Calculated properties

Task: estimate the DFT (r2SCAN) result for Y2Al3SnSi (space group Cm) (remark: doubtful: it includes the strain energy of another functional's geometry).
Answer: formation energy from the elements -0.48 eV/atom

Q: What does DFT (PBEsol) give for a (10-10) surface slab of sodium bismuthide (thickness t ≈ 9 Å)?
A: The length of lattice vector a is 5.410 Å, the unit-cell parameter b is 9.628 Å, the average nearest-neighbour interatomic distance is 3.018 Å and the z_max − z_min of the atomic positions is 7.586 Å.

Q: What does AM05 give for O-site Cl (ClO) (next to 2 Hf) in ordered BaHf0.5Zr0.5O3 (space group P4/mmm) (1-in-18 replacement) (remark: doubtful: it includes the strain energy of another functional's geometry)?
A: The substitution energy E_sub is 4.43 eV.

Task: estimate the HSE03 result for the neutral Te vacancy (VTe) (site 1 of 5) in Bi5SbSeTe5 (space group P3m1) (supercell of 36 atoms) (remark: doubtful: the step to a band edge, which was taken from another method's bands, may not hold here).
Answer: computed energy gap between occupied and unoccupied states 0.000 eV

Q: What does DFT (PBE) give for the (001) surface of MgMnGe (space group P4/nmm) (19.3 Å film) (remark: doubtful)?
A: The degree of spin polarisation around E_F is -27.32 %.

Q: What does DFT (PBEsol) give for Cl substituting for C in Nb2WCN2 (space group P3m1) (1 in 4) (remark: doubtful: it includes the strain energy of another functional's geometry)?
A: The substitution energy E_sub is 3.66 eV.

Q: What does DFT (r2SCAN) give for CaAg (space group Cmcm)?
A: The mean density of states in a window of roughly ±0.2 eV centred on E_F is 0.575 states/eV per atom and the mean Fermi velocity ⟨v_F⟩ is 5.615 10⁵ m/s.

Task: estimate the DFT (r2SCAN) result for a neutral Te-on-Bi antisite (TeBi) in a sheet of BiSbTe3 (supercell of 20 atoms) (remark: doubtful).
Answer: net spin magnetic moment per cell 0.058 Bohr magnetons and largest local magnetic moment (spin contribution) 0.015 Bohr magnetons

Task: estimate the optB88-vdW result for the (100) face of tellurium (space group Cmmm) (9.0 Å thick) (remark: doubtful).
Answer: mean density of states in a window of roughly ±0.2 eV centred on E_F 0.768 states/eV per atom

Task: estimate the PET-MAD-S 1.6 (machine-learned potential) result for CdCuGe (space group Ima2).
Answer: bulk modulus B 89 GPa

Task: estimate the DFT (r2SCAN) result for Sb-site Ge (GeSb) (site 2 of 5) in ordered In0.2Al0.8Sb (space group Cm) (1-in-15 replacement) (remark: doubtful).
Answer: substitution energy E_sub 0.99 eV

Q: What does DFT-LDA give for Ti3Al8 (space group C2/m) (remark: doubtful: it includes the strain energy of another functional's geometry)?
A: The formation energy from the elements is -0.36 eV/atom.

Q: What does DFT (PBE) give for Th2S3-type titanium(III) oxide (space group Pnma)?
A: The formation energy from the elements is -2.87 eV/atom.
In experiments on Ti2O3 (R-3c), the formation enthalpy is -1521 kJ/mol (298 K, Kubaschewski thermochemical tables).

Task: estimate the LAK result for the (010) surface of Al3PAs2 (space group Imm2) (18.0 Å film).
Answer: electron affinity (EA) 4.16 eV

Task: estimate the HSE06@PBE result for magnesium oxide.
Answer: computed lowest direct bandgap 6.891 eV
In experiments on it, the band gap is 7.83 eV.

Task: estimate the MACE-MPA-0 (machine-learned potential) result for Zr4CuAuSe8 (space group F-43m).
Answer: bulk modulus B 69 GPa